DFT results

Formula  Space group  System  Method  Remark  V/N [Å3/atom]  measured
Y₄ZnGe₃  No. 123  -  BLYP  -  24  -
zirconium carbide (ZrC)  No. 191  -  DFT-PBEsol  -  13  ZrC (Fm-3m): volume = 12.98 Å³/atom (298 K, diffraction)
Sn₂Se₃Te  No. 156  -  rev-vdW-DF2  -  28  -
CsFeF₆  No. 166  -  r2SCAN+rVV10  -  16  -
In₃GaAl₂N₆  No. 156  -  DFT (LDA)  -  13  -
rhombohedral bismuth ferrite  No. 161  -  MACE-MPA-0 (machine-learned potential)  -  13  volume = 12.36 Å³/atom (296 K, diffraction)
BaSrZn₂Sn₂  No. 164  -  r2SCAN+SOC  -  30  -
GaAlBAs3  P3m1  at 7.5 GPa  TM  doubtful: the cell isn't fully relaxed  18  -
BaZrN2  P4/nmm  -  DFT-r2SCAN  -  18  -
selenium (Se)  No. 5  -  DFT (LDA)  -  23  Se (P21/c): volume = 30.28 Å³/atom (diffraction)
InAl₃As₄  No. 38  -  WC  -  24  -
ZrTiV2S8  C2/m  -  rVV10  -  20  -
In₂AlP₂Sb  No. 156  -  PET-MAD-S 1.6 (machine-learned potential)  -  27  -
Ca₂N₂S  No. 15  +0.8% uniaxial strain along [010]  DFT-r2SCAN  -  17  -
InGaB2N4  I-42m  +1.6% uniaxial strain along [001]  PET-OMat-S (machine-learned potential)  -  9  -
CsClF₂  No. 166  -  r2SCAN+D4  -  29  -
Li₆PN  No. 187  1 + 1 superlattice  DFT-HSE06  -  11  -
AlBN₂  No. 31  at 8 GPa  DFT-PBEsol  -  8  -
ZrSnPtSe₆  No. 8  -  r2SCAN+D3(BJ)  -  24  -
Sc3RhZn2  P4/mmm  -  DFT-HSE06  -  18  -
InAlPAs  Pmm2  +3% biaxial strain in the (001) plane  rVV10  -  26  -
CdSbP  No. 156  -  sX-LDA  -  22  -
PtSi2  Fm-3m  -  rMS-RPBEl  -  16  -
RbScTe₂  No. 164  -  MS2  -  34  -